Calculated properties

Sb2O3 (P21/m) by r2SCAN meta-GGA → V/N 18.6 Å³/atom; vs observed: Sb2O3 (Fd-3m): volume = 17.34 Å³/atom (diffraction)
Hf3Si4Se2 (I4/mmm) by r²SCAN+rVV10 → V/N 17.9 Å³/atom
W2AlSi3 (tungsten aluminum silicide) (P4mm) by r2SCAN meta-GGA → V/N 13.8 Å³/atom
Cs2TiW3O12 (cesium titanium tungsten oxide) (R3m) by r2SCAN meta-GGA → V/N 15.1 Å³/atom
YNi4As2 (P42/mnm) by r2SCAN meta-GGA → V/N 13.9 Å³/atom
TlCuO2 (Cmcm) by r²SCAN+rVV10 → V/N 16.1 Å³/atom
intermetallic W2Au (Cmme) by r2SCAN meta-GGA → V/N 16.4 Å³/atom
Zn2Al4Cr6Te15 (zinc aluminum chromium telluride) (P31m) by r²SCAN+rVV10 → V/N 28.0 Å³/atom